## orthorhombic lanthanum lutetium oxide (LaLuO₃) (Pnma)
HSEsol results
remark: without LO-TO splitting
top zone-centre optical mode: 647 cm-1

## ZrTiW2Si2 (P4mm)
r2SCAN results
remark: without LO-TO splitting
top zone-centre optical mode: 398 cm-1

## In2Ga2N3As (Pmm2), +3.6% biaxial strain in the (010) plane, other dimensions held
GFN1-xTB (tight binding) results
remark: without LO-TO splitting
top zone-centre optical mode: 407 cm-1

## monoclinic ordered Zr₀.₅Ti₀.₅O₂ (C2), +1.5% (001) biaxial strain
PBEsol results
remark: without LO-TO splitting
top zone-centre optical mode: 636 cm-1
expt.: unstrained Zr0.5Ti0.5O2 (zirconium titanate, Zr/Ti disordered, Pbcn): highest zone-centre phonon = 790 cm⁻¹ (powder, Raman spectroscopy)